DFT results

Q: What does rVV10 give for GaAl4Sb5 (R3m) (remark: doubtful: it includes the strain energy of another functional's geometry)?
A: The energy of formation is -0.15 eV/atom.

Task: estimate the PBEsol result for a two-dimensional structure of ZrSSe (on the lattice of SnSSe).
Answer: mean electron mass 0.43 m_e

Task: estimate the HSE06@PBE result for tetragonal hafnium tin oxide HfSn3O6 (P4/mmm) (at 6 GPa).
Answer: calculated smallest direct gap 2.803 eV

Q: What does PET-OMat-S (machine-learned potential) give for orthorhombic FePtPd2Ni4 intermetallic (Pmm2)?
A: The lowest optical phonon at the zone centre (negative if imaginary) is 102.8 cm⁻¹.

Task: estimate the GFN1-xTB (tight binding) result for wurtzite AlP (P63mc) (at 1 GPa).
Answer: volume 21.2 Å³/atom

Q: What does HSE06 give for a two-dimensional structure of molybdenum selenide MoSe2?
A: The electron affinity is 3.59 eV.

Task: estimate the PBE result for monoclinic zirconium niobium silicide ZrNb3Si4 (Pm).
Answer: energy of formation -0.65 eV/atom

Task: estimate the PBEsol result for rhombohedral manganese iron bromide MnFeBr6 (R3) (remark: doubtful: it includes the strain energy of another functional's geometry).
Answer: energy of formation -0.69 eV/atom

Q: What does r²SCAN give for A15 Ti3Au (+1.6% biaxial strain in the (001) plane)?
A: The density of states within about 0.2 eV of the Fermi level is 0.938 states/eV per atom, the energy relative to the unstrained cell is 6.452 meV/atom and the mean in-plane stress, positive in tension is 4.346 GPa.

Q: What does PET-MAD-S 1.6 (machine-learned potential) give for rhombohedral strontium calcium fluoride SrCaF4 (R-3m)?
A: The volume is 14.9 Å³/atom.

Q: What does PBEsol give for rhombohedral manganese nickel gold antimonide Mn2NiAuSb2 (R3m) (at 8 GPa)?
A: The volume is 17.6 Å³/atom.

Task: estimate the PBEsol result for HfTi (C2).
Answer: volume 19.2 Å³/atom

Task: estimate the PBE result for Ba2LaNbO6 (C2/m) (-1.5% uniaxial strain along [001]).
Answer: lattice constant a 10.57 Å, lattice constant b 6.179 Å, lattice constant c 6.110 Å, density 6.089 g/cm³, mean distance to the nearest neighbour 2.188 Å and shortest distance from Ba to its first shell of neighbours 2.689 Å

Task: estimate the vdW-DF-cx result for rock-salt RbH (Fm-3m) (+1.5% biaxial strain in the (001) plane, other dimensions held).
Answer: hole mass (harmonic mean over directions) 0.943 m_e, energy relative to the unstrained cell 1.133 meV/atom and mean in-plane stress, positive in tension 0.414 GPa

Task: estimate the HSE06 result for tetragonal strontium zirconium titanium oxide Sr2ZrTiO6 (I4/m).
Answer: calculated band gap 4.21 eV

Q: What does PBEsol give for Pb2SeTe (P4/mmm)?
A: The volume is 30.9 Å³/atom.

Task: estimate the PBEsol result for orthorhombic Y2Pt8GaAl intermetallic (Cmmm).
Answer: density 14.68 g/cm³, mean distance to the nearest neighbour 2.634 Å, lattice constant a 5.440 Å, lattice constant b 8.654 Å, lattice constant c 8.821 Å and mean distance from the Pt site to its first shell of neighbours 2.669 Å

Experiment gives AlN (F-43m) a highest zone-centre phonon of 646 cm⁻¹ (film, infrared spectroscopic ellipsometry).
Task: estimate the PBE result for hexagonal aluminum nitride AlN (P63/mmc) (+1.5% uniaxial strain along [11-20]) (remark: without LO-TO splitting).
Answer: top optical phonon 772 cm-1

Task: estimate the LDA result for hexagonal scandium gallium oxide ScGaO3 (P63/mmc).
Answer: calculated smallest direct gap 2.956 eV

Task: estimate the PBE result for hexagonal manganese germanide Mn5Ge3 (P63/mcm) (on the lattice of Mn5Si3).
Answer: mean distance to the nearest neighbour 2.387 Å and mean distance from the Ge site to its 11 nearest neighbours 2.534 Å

Task: estimate the mBJ result for CdZn2S2Se (P3m1) (-2.4% biaxial strain in the (0001) plane).
Answer: calculated smallest direct gap 1.956 eV

Task: estimate the PET-OMAD-S (machine-learned potential) result for cubic Al4SbAs3 (P-43m).
Answer: Vickers hardness (empirical estimate) 5.161 GPa, longitudinal speed of sound in a polycrystal 5.277 km/s, transverse speed of sound in a polycrystal 2.972 km/s and elastic Debye temperature 339.5 K

Q: What does PBEsol give for monoclinic scandium niobium oxide ScNbO4 (P21)?
A: The lowest optical phonon at the zone centre (negative if imaginary) is 115.2 cm⁻¹.

Q: What does PBEsol give for hexagonal cesium carbide CsC8 (P6/mmm)?
A: The density is 3.002 g/cm³, the mean distance to the nearest neighbour is 1.638 Å, the lattice constant a is 4.958 Å, the lattice constant c is 5.950 Å and the mean distance from the Cs site to its 12 nearest neighbours is 3.301 Å.

Q: What does revPBE give for trigonal aluminum yttrium oxide AlYO3 (P3m1) (remark: doubtful: it relaxed to a cell whose proportions differ from the given one's by over 8%)?
A: The lowest optical phonon at the zone centre (negative if imaginary) is 117.5 cm⁻¹.

Q: What does PW91 give for rhombohedral scandium indium gallium oxide Sc2InGaO6 (R3) (R3 order with 75% unlike pairs) (remark: doubtful: it includes the strain energy of another functional's geometry)?
A: The energy relative to the R3 order with 100% unlike pairs is -5.272 meV/atom.

Q: What does PBE give for hexagonal HfSiC2 (P63mc) (remark: without LO-TO splitting)?
A: The top optical phonon is 799 cm-1.

Task: estimate the PBEsol result for tetragonal potassium aluminum telluride KAlTe2 (I4/mcm) (-1% biaxial strain in the (001) plane).
Answer: lattice constant a 8.420 Å, lattice constant c 6.922 Å, density 4.349 g/cm³, mean distance to the nearest neighbour 2.854 Å, shortest distance from Al to its first shell of neighbours 2.652 Å and longest distance from Al to its first shell of neighbours 2.652 Å

In experiments on unstrained ZnAl2O4 (Fd-3m), the volume is 9.44 Å³/atom (diffraction).
Task: estimate the SevenNet-0 (machine-learned potential) result for ZnAl2O4 spinel (-1.2% biaxial strain in the (001) plane).
Answer: volume 9.7 Å³/atom

Task: estimate the PBE+D3(BJ) result for monoclinic AgCu2Sn intermetallic (Pm).
Answer: energy of formation 0.08 eV/atom

Q: What does PET-OMAD-S (machine-learned potential) give for rhombohedral scandium indium nitride Sc4In3N7 (R-3m) (R-3m order with 43% unlike pairs) (remark: without LO-TO splitting)?
A: The top optical phonon is 616 cm-1.

Task: estimate the rVV10 result for orthorhombic SnGeS2 (Pmn21).
Answer: bulk modulus 31 GPa